Calculated properties

| crystal | space group | case | lab value | functional | remark | calculated band gap Eg [eV] |
|---|---|---|---|---|---|---|
| Li4Pr3Sn4 | Immm, orthorhombic | - | - | r²SCAN | 4f levels left out | 0.00 |
| ZrSnO4 | P2/c | start: r²SCAN | - | GW (G0W0@r2SCAN) | - | 5.71 |
| Hf4AlP | I422, tetragonal | - | - | r2SCAN+rVV10 | - | 0.00 |
| La7YCu16O32 | C2, monoclinic | - | - | HSE | - | 2.09 |
| orthorhombic antiperovskite Ca3GeO | Pnma, orthorhombic | - | Ca3GeO (Imma): band gap = 0.8 eV (powder, diffuse reflectance) | r2SCAN+rVV10 | - | 0.38 |
| CdZn11W12O48 | C2 | - | - | r2SCANh | - | 4.20 |
| Mg3TeSe2 | Cmc2_1, orthorhombic | - | - | HSE | - | 3.44 |
| In24CrSi23O72 | C2, monoclinic | - | - | HSE | - | 2.49 |
| Bi8MnAl7(BO3)16 | C2, monoclinic | - | - | r²SCAN | - | 2.05 |
| Bi | P6/mmm, hexagonal | - | Bi (phase not stated): band gap = 0.8 eV (monolayer, planar honeycomb bonded to SiC(0001), topologically nontrivial gap) | r²SCAN | - | 0.00 |
| Sr3Sn | Pm-3m, cubic | - | - | r²SCAN | - | 0.00 |
| AgC4N3 | Ima2, orthorhombic | - | - | DD-r2SCANH with spin-orbit coupling | - | 5.96 |
| Ag2MgSiSeS3 | Cm, monoclinic | - | - | evGW0 | - | 2.85 |
| DyBi3O6 | R-3 | - | - | HSE | 4f levels left out | 3.49 |
| CaGd2BeO5 | Pna2_1, orthorhombic | - | - | r²SCAN | - | 4.18 |
| Sc2Si2O7 | P-1 | - | - | HSE | - | 5.58 |
| KNa2CuO2 | I4mm | - | - | HSE | - | 3.28 |
| CaPbTe2 | P4/mmm, tetragonal | - | - | HSE | - | 1.39 |
| AgMg2F5 | Cmcm, orthorhombic | - | - | HSE | - | 4.28 |
| Ti63Fe | Fmm2, orthorhombic | - | - | GGA-PBEsol | - | 0.00 |
| SiTe | R3m, rhombohedral | - | SiTe (amorphous): optical gap = 1.24 eV (mobility edge to mobility edge transition, pump-probe reflectivity) | HSE | - | 0.12 |
| HfSnO4 | P2/c, monoclinic | - | - | HSE | - | 5.28 |
| PdSi7O16 | C2, monoclinic | - | - | r2SCAN0 | - | 2.80 |
| BiInTe | P2_1/m, monoclinic | - | - | HSE | - | 0.74 |
| RaIn2P2 | P6_3/mmc, hexagonal | - | - | HSE | - | 0.46 |
| Ga2TeS5 | P1, triclinic | - | - | HSE | - | 2.44 |
| Rb3As2Cl9 | Pnma, orthorhombic | - | - | HSE | - | 3.12 |
| TmZnAl | P6_3/mmc, hexagonal | - | - | r²SCAN | 4f levels left out | 0.00 |
| MgSnSb2 | I-42d, tetragonal | - | - | DD-r2SCANH with spin-orbit coupling | - | 0.90 |
| Rb2CuTaSe4 | Fddd, orthorhombic | - | - | r²SCAN | - | 2.25 |
| TlAsO2 | Cc, monoclinic | - | - | HSE | - | 3.14 |
| Ba2Cu2O3 | C2/m, monoclinic | - | - | HSE | - | 3.53 |